B2 YMg (Pm-3m) was studied in DFT-PBE, where its cell volume per atom equals 27 A^3/atom. In the lab, it shows a volume of 27.20 Å³/atom (diffraction).
Cr3Si-type RhNb3 (+1.5% [110] uniaxial strain) was studied in DFT-PBE, where its cell volume per atom equals 17 A^3/atom. Experimentally, unstrained RhNb3 (Pm-3n) has a volume of 16.73 Å³/atom (diffraction).
TaRu (P4/mmm) (-2% biaxial strain in the (001) plane) was studied in MACE-MPA-0 (machine-learned potential), where its cell volume per atom equals 16 A^3/atom. When unstrained TaRu (P4/mmm) is measured, the volume is 15.96 Å³/atom (diffraction).
Within PET-MAD-S 1.6 (machine-learned potential), trigonal ZnCdS2 (P3m1) (+0.75% [1-100] uniaxial strain) is found to have a cell volume per atom of 22 A^3/atom.
hexagonal GeSiC2 (P63mc) was studied in PET-OMat-S+D3(BJ) (machine-learned potential), where its cell volume per atom equals 11 A^3/atom.
FeNiCdZn (Pmm2) (-1.2% biaxial strain in the (001) plane) was studied in MACE-MPA-0 (machine-learned potential), where its cell volume per atom equals 14 A^3/atom.
Within DFT-PBEsol, orthorhombic MoTi3N2 (Imm2) is found to have a cell volume per atom of 12 A^3/atom.
orthorhombic TaLiO3 (Pnma) was studied in MACE-MPA-0 (machine-learned potential), where its cell volume per atom equals 11 A^3/atom. In the lab, TaLiO3 (R3c) shows a volume of 10.57 Å³/atom (293 K, diffraction).
Within vdW-DF-cx, zinc-blende InP (F-43m) (+2.4% biaxial strain in the (110) plane) is found to have a cell volume per atom of 27 A^3/atom. Experiment gives unstrained InP (F-43m) a volume of 25.03 Å³/atom (diffraction).
monoclinic GaSc4YN6 (Cm) (-0.5% (100) biaxial strain) was studied in DFT-r2SCAN, where its cell volume per atom equals 12 A^3/atom.
β-Sn was studied in DFT-PBEsol, where its cell volume per atom equals 27 A^3/atom. Measurements on it find a volume of 27.05 Å³/atom (diffraction).
Within PET-OMat-S (machine-learned potential), rhombohedral K2SeBr3I3 (R3m) is found to have a cell volume per atom of 39 A^3/atom.
Within DFT-r2SCAN, monoclinic Hf2CN (Pm) is found to have a cell volume per atom of 12 A^3/atom.
CaZnBiF (P4/nmm) was studied in optB88-vdW, where its cell volume per atom equals 21 A^3/atom.
Within PET-OMat-S (machine-learned potential), hexagonal CuAgAl2 (P-6m2) is found to have a cell volume per atom of 15 A^3/atom.
trigonal Mo5W3N8 (P-3m1) was studied in DFT-PBE (remark: doubtful: the cells may differ in a second way, such as a distortion that only some of them made, so their differences needn't come from the stated change), where its cell volume per atom equals 10 A^3/atom.